Simulation summary

Task: estimate the PBEsol+U result for sulvanite-type VCu<sub>3</sub>Te<sub>4</sub> (space group P-43m).
Answer: theoretical E<sub>g</sub> 0.67 eV

Q: What does PW91 give for Fe<sub>3</sub>Pd (space group R-3m)?
A: The theoretical E<sub>g</sub> is 0.00 eV.

Task: estimate the HSE06@PBE result for Y2TaNbO8 (space group C2).
Answer: theoretical E<sub>g</sub> 5.65 eV

Task: estimate the PBE0 result for PtZrGe (space group F-43m).
Answer: theoretical E<sub>g</sub> 2.32 eV

Q: What does GGA-PBEsol give for a sheet of Bi2Se3?
A: The theoretical E<sub>g</sub> is 0.81 eV.

Q: What does GGA-PBE give for Cr<sub>2</sub>VN<sub>3</sub> (space group P-6m2)?
A: The theoretical E<sub>g</sub> is 0.00 eV.

Task: estimate the revPBE+D3(BJ) result for AlGaO<sub>3</sub> (space group Cm) (under biaxial strain of -1% in the (100) plane).
Answer: theoretical E<sub>g</sub> 3.11 eV
In the lab, AlGaO3 (alloy, R-3c) shows a band gap of 6.45 eV (film, XPS energy-loss onset).

Task: estimate the GGA-PBEsol result for Pt3ZnO6 (space group Cmmm).
Answer: theoretical E<sub>g</sub> 0.33 eV

Q: What does SCAN give for ScTiBe<sub>2</sub>Si<sub>2</sub> (space group P-3m1) (pressure: 4 GPa)?
A: The theoretical E<sub>g</sub> is 0.00 eV.

Task: estimate the revTPSS result for NbMoHf<sub>2</sub>O<sub>8</sub> (space group Amm2).
Answer: theoretical E<sub>g</sub> 0.00 eV

Q: What does BLYP give for Sc<sub>2</sub>F<sub>3</sub>Cl<sub>3</sub> (space group P-6m2) (with the lattice vectors of Lu<sub>2</sub>F<sub>3</sub>Cl<sub>3</sub>)?
A: The theoretical E<sub>g</sub> is 1.95 eV.

Q: What does mBJ give for NbLuO<sub>4</sub> (space group P-4m2)?
A: The theoretical E<sub>g</sub> is 2.11 eV.

Task: estimate the GW (G0W0 from PBE) result for rutile HfO<sub>2</sub>.
Answer: theoretical E<sub>g</sub> 5.65 eV
When HfO2 (monoclinic, P21/c) is measured, the band gap is 5.7 eV.

Q: What does GW (G0W0 from PBE) give for TiSiC<sub>2</sub> (space group P6<sub>3</sub>mc)?
A: The theoretical E<sub>g</sub> is 1.67 eV.

Task: estimate the PBE+D3 result for Al<sub>3</sub>NPAs (space group P3m1) (+1.5% [0001] uniaxial strain, lateral dimensions fixed).
Answer: theoretical E<sub>g</sub> 0.00 eV

Q: What does LDA give for LiBPbO<sub>4</sub> (space group I-4)?
A: The theoretical E<sub>g</sub> is 1.39 eV.

Task: estimate the HSE06@PBE result for ordered In<sub>0.25</sub>Ga<sub>0.75</sub>Se (space group P3m1).
Answer: theoretical E<sub>g</sub> 1.29 eV

Q: What does GW (G0W0 from PBE) give for wurtzite GaAs?
A: The theoretical E<sub>g</sub> is 1.27 eV.
In experiments on GaAs (zincblende, F-43m), the band gap is 1.4 eV.

Q: What does GGA-PBEsol give for GaB<sub>2</sub>Sb<sub>3</sub> (space group Cc)?
A: The theoretical E<sub>g</sub> is 0.30 eV.

Task: estimate the GLLB-SC result for SnO (space group Pmn2<sub>1</sub>) (+1% [001] uniaxial strain, lateral dimensions fixed).
Answer: theoretical E<sub>g</sub> 2.46 eV
Experiment gives unstrained SnO (P4/nmm) a band gap of 0.7 eV.

Task: estimate the GGA-PBE result for AlInO<sub>3</sub> (space group C2/m).
Answer: theoretical E<sub>g</sub> 1.99 eV

Q: What does HSE06@PBE give for ordered PbGeSe<sub>1.5</sub>Te<sub>0.5</sub> (space group Pm)?
A: The theoretical E<sub>g</sub> is 0.56 eV.

Q: What does HSE06@PBE give for Si<sub>6</sub>GeC<sub>5</sub> (space group P31m) (+2% biaxial (0001) strain at constant perpendicular cell length)?
A: The theoretical E<sub>g</sub> is 2.19 eV.

Task: estimate the GGA-PBEsol result for PdAuMn<sub>2</sub> (space group Pmmm).
Answer: theoretical E<sub>g</sub> 0.00 eV